## Li2AgGa [F-43m]
phonons alone in PBEsol, at 300 K results
electron mean free path at 300 K: 11.7 nm

## HfTa₃N₆ [C2/m, #12], wavelength: 633, thickness: 10
DFT (PBE) results
lowest principal plasma energy: 2.34 eV
spectral width of the transparent region above the lowest plasmon frequency: 0.00 eV
reflectance R at λ = 633 nm: 35 %
negative of the ratio of the real to the imaginary part of the permittivity at 633 nm: 0.00
L*: 69
colour coordinate a*: -4

## LaAu₅ [P6/mmm, #191]
r2SCAN meta-GGA results
atomic volume: 21.1 Å^3/atom

## K₂CuAlF₆ [I4/mmm, #139]
r2SCAN meta-GGA results
calculated Eg: 2.14 eV

## SrRhPb₃ [I4mm, #107]
r2SCAN meta-GGA results
maximum zone-center phonon frequency without the nonanalytic correction: 184 cm^-1
frequency of the lowest-lying optical mode: 42 cm^-1
Sr vibrational wavenumber (in phase with its own images): 76 cm^-1

## CuPd₃O₃ [Pm3̄m, #221]
r2SCAN meta-GGA results
atomic volume: 11.6 Å^3/atom

## NbNi₂Ir [Pmmn, #59]
r2SCAN meta-GGA results
spin polarization P of the electric current (P < 0 for minority spin): 0.0 %
smallest principal plasma frequency: 2.28 eV
ħω_p (largest principal component): 2.29 eV
resistivity–MFP product: 27.5 10⁻¹⁶ Ω m²
product of bulk resistivity and mean free path along the most favourable axis: 27.0 10⁻¹⁶ Ω m²
resistivity–mean free path product along the least favorable axis: 28.3 10⁻¹⁶ Ω m²

## Ca4AsCl5 [P-3m1]
r2SCAN with independent particles and HSE06's gap results
high-frequency dielectric constant ε∞ in the independent-particle approximation: 3.53
Abbe coefficient: 11.6
polarization anisotropy of the absorption onset: 0.01 eV
photovoltaic efficiency limit for an absorber thickness of 500 nm: 3.4 %
linear absorption coefficient at a wavelength of 589 nm: 0.00 per μm

## Pt5Al3 [Pbam]
r2SCAN, from the Fermi surface results
⟨ħω_p⟩: 3.65 eV

## Ag₂ZnTeI₂ [P3m1, #156]
a fit to the RPA's screening (on r2SCAN's bands) results
inverse screening length: 1.17 Å⁻¹

## Bi₂Mg₂Te₅ [P3̄m1, #164]
r2SCAN+rVV10 results
formation enthalpy: -0.59 eV atom⁻¹

## LiSbF6 [R-3]
r2SCAN, of the electrons alone results
index of refraction: 1.424
birefringence δ: 0.001

## K2Li3Bi4 [I4/mmm]
r2SCAN meta-GGA results
total magnetic moment per atom: 0.00 μB per atom

## Li₂Pd₂Sn [R3̄m, #166]
DFT (PBE) results
total magnetic moment per atom: 0.00 μB per atom

## Pb₂HgBr₆ [P1̄, #2]
HSE06 hybrid DFT results
calculated Eg: 3.38 eV

## Li₂ThN₂ [P3̄, #147]
r2SCAN+rVV10, averaged at 300 K results
average effective mass of holes: 1.04 m_0

## NaYCS [C2/m, #12]
r2SCAN+rVV10 results
crystal density: 3.51 g/cc
decomposition energy ΔEd (compound minus competing phases): 87 meV/atom
cohesive energy of the solid: 5.24 eV atom⁻¹
density of states at the Fermi energy: 0.25 per eV per atom

## SbBO3 [P21]
HSE06 hybrid DFT results
calculated Eg: 4.92 eV

## ZnSnO₃ [R3m, #160]
HSE06 hybrid DFT results
calculated lowest direct bandgap: 0.43 eV
crystal density: 5.72 g/cc
decomposition energy ΔEd (compound minus competing phases): 208 meV/atom
expt.: ZnSnO3 (R-3): optical gap = 3.7 eV (at an unstated temperature, by optical absorption)

## LiNi2P2 [I4/mmm]
r2SCAN meta-GGA results
ρ(300 K) for 8 nm × 8 nm wire from r2SCAN: 34.0 micro-ohm cm

## K₃P₄F₃ [P2/m, #10]
an optimally tuned hybrid results
calculated Eg: 2.34 eV

## CrBr₂ [C2/m, #12]
r2SCAN+rVV10 results
formation enthalpy: -0.99 eV atom⁻¹
expt.: formation enthalpy = -302.1 kJ/mol, or -1.044 eV/atom (monoclinic, 298 K)

## K₃Cu₃As₂ [R3̄m, #166]
r2SCAN+rVV10 results
atomic volume: 23.8 Å^3/atom

## KSb₄F₁₃ [I4/m, #87]
r2SCAN+D3 results
formation enthalpy: -2.54 eV atom⁻¹

## LiTiPdIn [F4̄3m, #216]
r2SCAN meta-GGA results
total magnetic moment per atom: 0.00 μB per atom

## Na3Al(PO4)2 [P-4c2]
r2SCAN, of the electrons alone, at long wavelengths results
birefringence δ: 0.001
index of refraction: 1.471

## CaZrH₆ [Pm3̄, #200]
r2SCAN meta-GGA results
formation enthalpy: -0.38 eV atom⁻¹

## SrPd₂H₅ [I4/mmm, #139]
r2SCAN meta-GGA results
total magnetic moment per atom: 0.00 μB per atom

## Rb2Au3GeAs [R3m]
r2SCAN+rVV10 results
total magnetic moment per atom: 0.00 μB per atom

## TcCdB₄ [Pbam, #55]
a learned potential, quasi-harmonic to first order, on a structure that the potential relaxed and DFT didn't results
linear thermal expansion coefficient αc at 300 K calculated with a machine learning interatomic potential: 6.8 ×10⁻⁶ K⁻¹

## NaBa₂O [R3̄m, #166]
r2SCAN+rVV10 results
crystal density: 3.78 g/cc
decomposition energy ΔEd (compound minus competing phases): 112 meV/atom
cohesive energy of the solid: 3.43 eV atom⁻¹
density of states at the Fermi energy: 0.65 per eV per atom

## YAlSi [Cmcm, #63]
DFT (PBEsol) results
electrical resistivity of a square nanowire 8 nm wide at 300 K: 26.7 micro-ohm cm